First-principles data

* silver selenide (Ag$_5$Se$_4$) [No. 87], Cu substitutional on Ag (6-fold site), sublattice concentration 1/15: HSE (remark: doubtful: it includes the strain energy of another functional's geometry) substitution energy -0.19 eV
* Ce$_2$N$_2$Se [No. 164], (10-11) slab, 15.1 Å slab: HSE12s electron affinity 1.41 eV
* zirconium nickel germanide (ZrNiGe) [No. 62], (001) slab, 14.6 Å slab: PET-OMAD-S (machine-learned potential) surface energy 2.36 J/m²
* sillimanite (Al2SiO5) [Pnma]: WC computed widest gap near the Fermi level 5.151 eV, computed gap between filled and empty levels 5.151 eV; vs expt.: band gap = 9.1 eV (single crystal, XPS valence edge plus core-level electron energy loss onset)
* CoPt3Ni3 [Imm2]: GGA-PBEsol magnetic moment 0.71 μB per atom
* ZrNb2CN2 [P-3m1], (10-10) surface, 5.5 Å film: PET-OMat-S (machine-learned potential) surface energy 2.21 J/m²
* tantalum niobium tungsten carbide (Ta$_2$NbWC$_3$) [No. 160], (11-20) slab, 4.6 Å slab: GGA-PBEsol work function 4.09 eV
* SrLa4Ag5, (110) film, about 8 Å thick, with Zn for the outermost Ag: GGA-PBEsol work function 3.01 eV
* Pd$_3$Au$_4$Cu intermetallic [No. 12], (010) slab, 6.0 Å slab: PET-MAD-S 1.6 (machine-learned potential) surface energy 1.36 J/m²
* MgPb$_2$S$_2$Se [No. 156], (11-20) slab, 4.1 Å slab: r²SCAN+rVV10 computed smallest direct gap 2.905 eV
* ordered PbSe$_{0.8}$Te$_{0.2}$ [No. 139]: WC (remark: doubtful: the gap is so narrow that the bands may be inverted) electron effective mass 0.12 electron masses
* ordered In$_{0.6}$Ga$_{0.4}$Te [No. 12], (100) slab, 10.9 Å slab: GGA-PBEsol computed band gap 0.00 eV
* TaPt3 [Pmmn]: HSE density of states within about 0.4 eV of the Fermi level 0.388 states/eV per atom
* lead cadmium sulfide (Pb$_2$CdS$_3$) [No. 71], (001) slab, 12.1 Å slab: LDA (remark: doubtful: it includes the strain energy of another functional's geometry) surface energy 0.46 J/m²
* barium lanthanum copper sulfide (BaLaCuS$_3$) [No. 11]: HSE12s computed smallest direct gap 1.807 eV
* NbV2S6 [Cm]: HSE06+D3(BJ) magnetic moment 0.33 μB per atom